Computed values

[r²SCAN] LiBiO2 [R-3m]: mean electron effective mass = 0.41 electron masses
[GGA-PBEsol] rutile GeO2 [P42/mnm]: mean electron effective mass = 0.22 electron masses
[RPBE] HfSi3O8 [P3], in the GeSi3O8 lattice: mean electron effective mass = 0.84 electron masses
[LDA] TiSiO4 [Cmmm]: mean electron effective mass = 0.81 electron masses
[LAK] ZrTi3O8 [Immm] (remark: doubtful): mean electron effective mass = 1.10 electron masses
[GLLB-SC] Mo3WS8 [Pmm2] (remark: doubtful): mean electron effective mass = 0.72 electron masses
[RPBE] K2SbNbO6 [Pmm2]: mean electron effective mass = 0.25 electron masses
[GGA-PBE] YAl3N4 [Cmmm]: mean electron effective mass = 0.36 electron masses
[AM05] PbHfO2S [P4/mmm]: mean electron effective mass = 0.17 electron masses
[revPBE] orthorhombic GeS [Pnma], -2.4% biaxial strain in the (100) plane: mean electron effective mass = 0.24 electron masses
[GGA-PBE] ScNbO4 [Cmmm], (010) biaxial strain, ε = +1.2%: mean electron effective mass = 0.87 electron masses
[GGA-PBEsol] Mg6S3Te2Se [P31m]: mean electron effective mass = 0.23 electron masses
[r²SCAN] Al4AsSb2P [Pm] (remark: doubtful): mean electron effective mass = 0.18 electron masses
[LDA] HgInGaTe4 [I-4]: mean electron effective mass = 0.06 electron masses
[GGA-PBEsol] α-Ga2O3 [R-3c], -0.8% biaxial strain in the (0001) plane: mean electron effective mass = 0.23 electron masses [measured: Ga2O3 (alpha (corundum, rhombohedral), R-3c): electron mass = 0.316 m_e (film, along c, infrared ellipsometry)]
[GGA-PBEsol] BiS2 [C2/m], -1.6% [100] uniaxial strain: mean electron effective mass = 0.34 electron masses